* Si4Ge3C in P-43m, No. 215, Al_{Si} center, 1/16 substitution: DFT-PBE (remark: doubtful) electronic density of states near the Fermi level (within about 0.4 eV) 0.170 states/eV per atom
* face-centered cubic Cd: DFT-PBEsol cell volume per atom 20.7 Å³/atom [measured: Cd (P63/mmc): volume = 21.59 Å³/atom (diffraction)]